{"compound": "AlB₃N₄", "space_group": "Imm2", "method": "HSE03", "computed bandgap energy [eV]": 3.71}
{"compound": "HfSn3S8", "space_group": "C2/m", "method": "MACE-MPA-0+D3(BJ) (machine-learned potential)", "heat of formation [eV atom⁻¹]": -0.82}
{"compound": "Pd2Zn3", "space_group": "P4/mmm", "method": "PET-OMat-S (machine-learned potential)", "wavenumber of the lowest-lying optical phonon at the Brillouin zone centre (negative if imaginary) [cm^-1]": 44.52}
{"compound": "Ga₈N₅P₃", "space_group": "P3m1", "method": "r2SCAN", "ρ [g/cm3]": 5.189, "average nearest-neighbor distance ⟨d_NN⟩ [Å]": 2.048, "unit-cell edge length a [Å]": 3.433, "c [Å]": 22.59, "average distance from the Ga site to the atoms in its nearest-neighbour shell [Å]": 2.094}
{"compound": "BiTaO₄", "space_group": "P-1", "system": "external pressure of 5 GPa", "method": "PBEsol", "computed smallest valence-to-conduction band gap at the same k-point [eV]": 2.789, "lab value": "BiTaO4 (P-1) at ambient pressure: band gap = 3.06 eV (powder, UV-vis diffuse reflectance)"}
{"compound": "PbSe", "system": "freestanding sheet", "method": "HSE06@PBE", "computed bandgap energy [eV]": 1.59}
{"compound": "CoIrPt₂CuAl₅", "space_group": "Pm", "method": "PBEsol", "average distance from the Pt site to its 8 nearest neighbors [Å]": 2.628}
{"compound": "Sn₇ZnO₈", "space_group": "Pmm2", "system": "(001) in-plane biaxial strain of -1.5%, no out-of-plane cell relaxation", "method": "HSE06@PBE", "computed smallest valence-to-conduction band gap at the same k-point [eV]": 1.768}
{"compound": "MgZn3Se4", "space_group": "Cm", "method": "PBEsol", "transverse elastic wave velocity in the polycrystal [km s⁻¹]": 2.192, "θ_D from elastic constants [K]": 255.9}
{"compound": "TaW₂N₃", "space_group": "P-3m1", "method": "PBE", "remark": "doubtful: it includes the strain energy of another functional's geometry", "heat of formation [eV atom⁻¹]": -0.14}
{"compound": "AlCl₃", "system": "freestanding sheet, biaxially strained in plane by +1%", "method": "PBEsol", "computed bandgap energy [eV]": 5.58}
{"compound": "HfPtS₄", "space_group": "C2/m", "method": "PBE+D3(BJ)", "computed bandgap energy [eV]": 0.43}
{"compound": "YLuTa₂O₈", "space_group": "P2", "method": "r2SCAN", "remark": "doubtful: it includes the strain energy of another functional's geometry", "heat of formation [eV atom⁻¹]": -3.61}
{"compound": "Ga₂TeSe", "space_group": "P6₃mc", "method": "PET-MAD-S 1.6+D3(BJ) (machine-learned potential)", "heat of formation [eV atom⁻¹]": -0.54}
{"compound": "PtNi₃Ga₄", "space_group": "Cmmm", "method": "PBE", "remark": "doubtful: it includes the strain energy of another functional's geometry", "heat of formation [eV atom⁻¹]": -0.37}
{"compound": "GaAlN₂", "space_group": "P3m1", "system": "+2% uniaxial deformation along [0001]", "method": "revPBE+D3(BJ)", "strain energy [meV/atom]": 4.582, "uniaxial stress σ (positive in tension) [GPa]": 6.939}